Lu2I2Br [C2/m, no. 12] by r2SCAN+D4 => formation energy -1.32 eV atom⁻¹
Ba3BeZr6Cl18 [R-3c, no. 167] by r2SCAN+rVV10 => magnetic moment per atom 0.00 μB/atom
double perovskite Cs2LiLuCl6 by PBEsol ΔSCF, scaled to measurement => lowest Ce³⁺ 4f–5d absorption energy 3.60 eV, Ce³⁺ 5d–4f emission energy 3.48 eV
ScO(OH) [Cmc2_1, no. 36] by hybrid DFT (HSE06) => calculated E_g 6.32 eV
Au2In [Pnma, no. 62], spin-restricted by DFT (r2SCAN) => mean atomic volume 19.5 A^3/atom
Zr3Mo2Ge3B [P63/mcm] by DFT (r2SCAN) => formation energy -0.69 eV atom⁻¹
Cs2PtXe [Fm-3m, no. 225] by r2SCAN+rVV10 => magnetic moment per atom 0.00 μB/atom
Cs2InNbSe4 [C2, no. 5] by hybrid DFT (HSE06) => calculated E_g 1.87 eV
Rb2TiSb2S6 [R-3, no. 148] by hybrid DFT (HSE06) => calculated minimum direct band gap 1.82 eV
K2Ta2WO9 [P4mm, no. 99] by DFT (r2SCAN) => magnetic moment per atom 0.00 μB/atom
infinite-layer SrFeO2 [P4/mmm] by r2SCAN+U+rVV10 => ρ 5.32 g/cc, signed distance to the hull of all other phases (positive above) 23 meV per atom
BaAlGe [P-6m2, no. 187] by r2SCAN+rVV10 => ρ 4.67 g/cc, cohesive energy E_c 3.93 eV atom⁻¹, Fermi-level density of states 0.461 per eV per atom
NdZn4SbAs3 [R3m] by DFT (r2SCAN) => mean atomic volume 23.0 A^3/atom
LiNi4O4F [I4/mmm, no. 139] by r2SCAN+U => formation energy -1.58 eV atom⁻¹
TlP6Cl [Pc, no. 7] by DFT (LDA) => mean atomic volume 21.2 A^3/atom
Ta3SI7 [P3m1, no. 156] by DD-r2SCANH with spin-orbit coupling => calculated E_g 1.38 eV
Ba2SbBr [R-3m, no. 166] by r2SCAN+rVV10 => mean atomic volume 41.5 A^3/atom
NaMnGe2O6 [C2/c] by r2SCAN+rVV10 => ρ 4.65 g/cc, signed distance to the hull of all other phases (positive above) 2 meV per atom, cohesive energy E_c 4.97 eV atom⁻¹
VO2 [Pnma] by DFT-PBE => formation energy -2.21 eV atom⁻¹ [measured: V2O4 (alpha, P21/c): formation enthalpy -1427.2 kJ/mol (298 K)]
CrOsO4 [Pnc2, no. 30] by DFT (r2SCAN) => calculated minimum direct band gap 0.19 eV
Fr2TiF6 [Fm-3m, no. 225] by hybrid DFT (HSE06) => calculated minimum direct band gap 7.42 eV, ρ 4.90 g/cc, signed distance to the hull of all other phases (positive above) -69 meV per atom
Mn2O3 [Im-3, no. 204] by DFT (r2SCAN) => highest magnetic moment on any atom 4.55 μ_B, μ_0M_s 1.30 T, magnitude of the spin polarization at the Fermi level 100 %, energy of the lowest non-ferromagnetic order relative to the ferromagnetic state -8.5 meV per magnetic atom [measured: Mn2O3 (Pbca): ordered moment 3.3 μB (for Mn, 2 K, neutron powder diffraction)]
CsReF6 [R-3m, no. 166] by DFT-PBE => magnetic moment per atom 0.25 μB/atom
Pb2SnF6 [P31m, no. 157] by hybrid DFT (HSE06) => calculated E_g 3.56 eV